Q: What does TASK give for MgS (F-43m)?
A: The computed bandgap is 5.56 eV.

Task: estimate the DFT-HSE06 result for ScZrNi2 (P4/mmm).
Answer: computed bandgap 0.00 eV

Task: estimate the DFT-HSE06 result for AlIn3PAsSb2 (Cm).
Answer: computed bandgap 0.61 eV

Q: What does HSE06@PBE give for NaCl-type barium telluride?
A: The computed bandgap is 2.16 eV.

Q: What does DFT-HSE06 give for TiRu2 (P-6m2)?
A: The computed bandgap is 0.00 eV.

Q: What does DD-RSH-CAM give for RbKAuAs (Ama2) (at 6 GPa)?
A: The computed bandgap is 1.85 eV.

Q: What does DFT (LDA) give for barium sulfite (P21/m) (on the lattice of BaSeO3)?
A: The computed bandgap is 4.25 eV.

Q: What does r2SCAN+rVV10 give for ordered Cd0.6Zn0.4Te (I-4m2)?
A: The computed bandgap is 1.26 eV.
When Cd0.6Zn0.4Te (alloy, F-43m) is measured, the band gap is 1.84 eV (film, 4.5 K, exciton photoluminescence plus binding energy).

Q: What does r2SCAN0 give for MgAgGaS3 (Cm)?
A: The computed bandgap is 3.05 eV.

Q: What does r2SCAN+rVV10 give for gray As (R-3m) (-2% uniaxial strain along [11-20])?
A: The computed bandgap is 0.00 eV.
Measurements on unstrained As (amorphous) find a band gap of 1.18 eV (300 K).

Task: estimate the DFT-HSE06 result for Cs2PbClI5 (I4mm) (remark: doubtful).
Answer: computed bandgap 0.39 eV

Task: estimate the DFT-HSE06 result for ScAuC2 (Amm2) (on the lattice of ScNiC2).
Answer: computed bandgap 0.00 eV

Q: What does DFT-HSE06 give for Ga2Al2BN5 (Imm2)?
A: The computed bandgap is 4.24 eV.

Q: What does PBE0+SOC give for InAl3Sb4 (Cm)?
A: The computed bandgap is 1.93 eV.

Q: What does DFT-HSE06 give for ordered Ba0.5Ca0.5 (P63/mmc)?
A: The computed bandgap is 0.00 eV.

Q: What does DFT-PBEsol give for dititanium nitride (Pmmn)?
A: The computed bandgap is 0.00 eV.

Q: What does MN15-L give for LaCr2SiGeC (P4mm)?
A: The computed bandgap is 0.00 eV.

Q: What does OFR2 give for Ba6InGaO10 (I-42m) (+3% biaxial strain in the (001) plane, other dimensions held)?
A: The computed bandgap is 0.00 eV.

Q: What does DD-r2SCANH give for La2Hf2O7 (C2/m)?
A: The computed bandgap is 6.87 eV.
As measured, La2Hf2O7 (pyrochlore, Fd-3m) has an optical gap of 5.55 eV (film, indirect, annealed at 950 C, transmittance Tauc plot).

Task: estimate the DFT-PBEsol result for Mg2GaSi (Amm2) (-2.25% uniaxial strain along [100]).
Answer: computed bandgap 0.00 eV

Q: What does DFT-HSE06 give for FePd7 (Fm-3m)?
A: The computed bandgap is 0.00 eV.

Task: estimate the PBEsol+SOC result for Ta2Se3 (P21/m).
Answer: computed bandgap 0.00 eV

Q: What does HISS give for hcp scandium?
A: The computed bandgap is 0.00 eV.
Experimentally, it has a band gap of 0 eV (a metal, no gap).

Task: estimate the BEEF-vdW result for Ti3NbGa2N2 (P3m1).
Answer: computed bandgap 0.00 eV